Simulation summary

When CuRh2Se4 (cubic spinel, Fd-3m) at ambient pressure is measured, a = 10.264 Å (300 K, powder XRD). CuRh₂Se₄ [#227] (at 20 gigapascals) was studied in DFT-r2SCAN, where its lattice parameter a equals 9.840 Å, its crystal density equals 8.159 g/cc, its average distance from each atom to its closest neighbor equals 2.282 Å, its shortest Rh–neighbor distance in the first coordination shell equals 2.402 Å, its longest Rh–X distance (X = first-shell neighbor) equals 2.402 Å and its dilatation ΔV/V equals -13.00 %. HfSnS₄ [#65] was studied in PET-OMat-S (machine-learned potential), where its formation enthalpy equals -0.84 eV per atom.